Computed values

Compound; Space group; Case; Functional; Remark; Result; experimental value
Mg2LiNaF6; Amm2; at 2.5 GPa; LDA; -; volume 9.7 Å³ per atom; -
Cu3Au-type MnPt3; -; -; PW91; -; "density of states within about 0.2 eV of the Fermi level 0.813 states/eV per atom; mean Fermi velocity 3.890 10⁵ m/s; spin polarisation near the Fermi level 21.71 %; largest spin moment on one atom 3.860 μB"; ordered moment 3.6 μB (for Mn, 77 K, neutron diffraction with magnetization)
In5Sn; R32; -2% biaxial strain in the (0001) plane; PBEsol; -; calculated band gap 0.00 eV; -
Cd2SSe; P3m1; -; GW (G0W0@PBEsol); -; calculated smallest direct gap 1.333 eV; -
CsGaS2-mC16; C2/c; -0.5% uniaxial strain along [010]; PBE+D4; -; volume 31.3 Å³ per atom; unstrained CsGaS2 (C2/c): volume 30.83 Å³/atom (diffraction)
olivine FeLiAsO4; -; -; LDA; not the ground state; net moment 0.57 μB per atom; -
Sn2S3Se; Cm; -; BLYP+D3(BJ); -; hole mass (harmonic mean over directions) 1.052 m_e; -
InScN2; R-3m; -; PBE; -; "lowest optical phonon at the zone centre (negative if imaginary) 97.06 cm⁻¹; mean electronic relative permittivity 9.971; long-wavelength refractive index (mean over directions) 3.158"; -
MoO2; P-3m1; -; SCAN; doubtful: it includes the strain energy of another functional's geometry; energy of formation -1.71 eV per atom; MoO2 (P21/c): formation enthalpy -139.5 kcal/mol (298 K)
InLiO2; P4/nmm; -; LDA; -; energy of formation -1.92 eV per atom; -
TiGeC2; P63mc; -; PBEsol; -; "density 4.832 g/cm³; mean distance to the nearest neighbour 1.992 Å; lattice constant a 3.301 Å; lattice constant c 10.53 Å; mean distance from the Ge site to its 4 nearest neighbours 1.994 Å"; -
AlNi3; Fm-3m; at 3 GPa; PBEsol; without LO-TO splitting; top optical phonon 343 cm⁻¹; -